{"formula": "TiHf2N3", "sg": "I4/mmm, tetragonal", "xc": "r2SCAN+DMFT at 600 K with no U on the anions, paramagnetic, from the conductivity under 0.5 eV", "plasma energy of the conductivity under 0.5 eV by DMFT [eV]": 6.62}
{"formula": "FeBa2KGe2O8", "sg": "P-3m1, trigonal", "xc": "r2SCAN+U", "density [g/cm³]": 5.09, "energy above competing phases [meV/atom]": 61}
{"formula": "Li2La2Y4Ga", "sg": "I4/mmm", "xc": "DFT (r2SCAN)", "highest vibration at Γ, without the longitudinal shift [cm⁻¹]": 292, "lowest optical vibration [cm⁻¹]": 37, "frequency of La in step with its own copies [cm⁻¹]": 63}
{"formula": "ordered GeTe0.25Se0.75", "sg": "R3m, rhombohedral", "xc": "r2SCAN+rVV10", "bulk modulus [GPa]": 37, "measured": "GeTe0.25Se0.75 (alloy, P63mc): bulk modulus = 20 GPa (synchrotron powder XRD in a diamond anvil cell)"}
{"formula": "NbTaNa2O4", "sg": "P-6m2, hexagonal", "xc": "DFT (r2SCAN)", "density [g/cm³]": 7.35, "energy above competing phases [meV/atom]": 8, "cohesive energy [eV/atom]": 5.93}
{"formula": "spinel magnesium cobaltite", "case": "temperature: 300, mass of: Co, mass: 27.0", "xc": "Boltzmann equation in r2SCAN, with Co's mass set to 27", "share of the lattice thermal conductivity that is tunnelling between modes at 300 K by the Boltzmann equation in r2SCAN, with one element's mass changed [%]": 2.19, "share of the heat-carrying phonons' scattering that is by four-phonon collisions at 300 K by the Boltzmann equation in r2SCAN, with one element's mass changed [%]": 2.0, "free path beyond which half of the heat is carried at 300 K by the Boltzmann equation in r2SCAN, with one element's mass changed [nm]": 137.7, "lattice thermal conductivity along a at 300 K by the Boltzmann equation in r2SCAN, with one element's mass changed [W/(m K)]": 60.72, "lattice thermal conductivity along b at 300 K by the Boltzmann equation in r2SCAN, with one element's mass changed [W/(m K)]": 60.72, "lattice thermal conductivity along c at 300 K by the Boltzmann equation in r2SCAN, with one element's mass changed [W/(m K)]": 60.72}
{"formula": "GaPrLi2S4", "sg": "I-42m, tetragonal", "xc": "DFT (r2SCAN)", "energy of formation [eV/atom]": -1.6}
{"formula": "AlInY", "sg": "P6_3/mmc, hexagonal", "xc": "r2SCAN, with independent particles", "film's extinction coefficient k at 365 nm": 3.03, "film's refractive index n at 365 nm": 2.56}
{"formula": "BaNaBr3", "sg": "Pnma, orthorhombic", "xc": "DFT (r2SCAN)", "calculated band gap [eV]": 4.4}
{"formula": "ZrMgCu2O4", "sg": "P2/m, monoclinic", "xc": "DD-RSH-CAM with spin-orbit coupling", "calculated band gap [eV]": 4.1}
{"formula": "VTiTlO5", "sg": "P2_12_12_1, orthorhombic", "xc": "Boltzmann equation in r2SCAN+U", "share of the lattice thermal conductivity that is tunnelling between modes in r2SCAN+U at 300 K [%]": 36, "ratio of the best direction's lattice thermal conductivity to the worst's at 300 K by the Boltzmann equation in r2SCAN+U": 5.71, "lattice thermal conductivity in its worst direction at 300 K by the Boltzmann equation in r2SCAN+U [W/(m K)]": 0.39, "mean width of the phonons, as a share of their frequency, in r2SCAN+U at 300 K [%]": 4.3, "mean lattice thermal conductivity at 300 K by the Boltzmann equation in r2SCAN+U [W/(m K)]": 1.30}
{"formula": "MgBaSi", "sg": "P4/nmm, tetragonal", "xc": "rev-vdW-DF2", "energy of formation [eV/atom]": -0.4}
{"formula": "In4Hg2O2S5Cl2", "sg": "Pm, monoclinic", "xc": "Meep, on r2SCAN+rVV10 with the gap of HSE06", "wire grid's extinction ratio at 193 nm [dB]": 46.5, "wire grid's transmittance at 193 nm [%]": 27}
{"formula": "MgSi2C2", "sg": "R-3m, rhombohedral", "xc": "hybrid DFT (HSE06)", "calculated band gap [eV]": 0.9}
{"formula": "Nd4Na5Ge4O16F", "sg": "I-4, tetragonal", "xc": "hybrid DFT (HSE06)", "remark": "4f levels left out", "calculated band gap [eV]": 5.6}
{"formula": "2H-AuAlO2", "sg": "P63/mmc", "xc": "r2SCAN+rVV10", "density [g/cm³]": 9.63, "energy above competing phases [meV/atom]": 19, "cohesive energy [eV/atom]": 5.44}
{"formula": "iridium (Ir)", "case": "(331) surface", "xc": "DFT (r2SCAN)", "work function [eV]": 5.1, "measured": "Ir (Fm-3m): work function = 5.67 eV (one particular crystal face)"}
{"formula": "AlLaNaSbO6", "sg": "R3, rhombohedral", "xc": "DFT (r2SCAN)", "density [g/cm³]": 5.96, "energy above competing phases [meV/atom]": 51, "cohesive energy [eV/atom]": 5.47}
{"formula": "Pt2LaNaO6", "sg": "Pmn2_1, orthorhombic", "xc": "DFT (r2SCAN)", "energy of formation [eV/atom]": -1.5}
{"formula": "YGaAlN3", "sg": "Cc", "xc": "DFT (r2SCAN)", "energy of formation [eV/atom]": -1.3}
{"formula": "CoGeTe4", "sg": "P-3m1", "xc": "r2SCAN+D4", "density [g/cm³]": 7.03, "energy above competing phases [meV/atom]": 92, "states at Fermi level [per eV per atom]": 0.60}
{"formula": "Al2Mg", "sg": "P4/nmm, tetragonal", "xc": "r2SCAN+rVV10", "calculated band gap [eV]": 0.0}
{"formula": "CaIn2GeN4", "sg": "I-42m", "xc": "DFT (r2SCAN)", "density [g/cm³]": 5.71, "energy above competing phases [meV/atom]": 38, "cohesive energy [eV/atom]": 4.15}
{"formula": "Mg2KCsH2F4", "sg": "Pmmm, orthorhombic", "xc": "r2SCAN+rVV10", "net moment [μB/atom]": 0.0}